Computed values

formula	symmetry	system	functional	remark	result	measured
cubic mercuric telluride	F-43m	(110) surface, film thickness 9.2 Å	PBEsol	-	ionization potential 4.91 eV	HgTe (F-43m): ionisation energy = 5.5 eV (photoelectric threshold)
cubic Ta2NbIr	Fm-3m	Pd substituting for Ir, with 12.5% palladium	r2SCAN	-	density of states within about 0.4 eV of the Fermi level 0.520 states/eV per atom	-
cubic TbLaCo4	F-43m	neutral Co on the Tb site, 24-atom supercell, elemental reference states	MACE-MPA-0 (machine-learned potential)	-	formation energy 1.70 eV	-
tetragonal AIS	-	neutral In on the Ag site, 32 atoms per supercell	r2SCAN	-	mean outward shift of the defect site's first shell of neighbours 0.254 Å; largest shift of a host atom 0.267 Å	-
tetragonal Ba3Sr3Pb2O2	P-4m2	-	revTPSS	-	theoretical band gap 0.00 eV	-
monoclinic KO3Cl	-	(010) surface, film thickness 11.2 Å	r2SCAN	-	theoretical smallest direct gap 5.672 eV	bulk KO3Cl (P21/m): band gap = 8.0 eV (reflection and photoemission yield spectra)
orthorhombic PbSi4CGe4	Imm2	-	LDA	doubtful	density of states within about 0.4 eV of the Fermi level 0.143 states/eV per atom	-
monoclinic Fe2Ni3	C2/m	(100) surface, film thickness 10.8 Å	PBE	-	surface energy 2.19 J/m2	-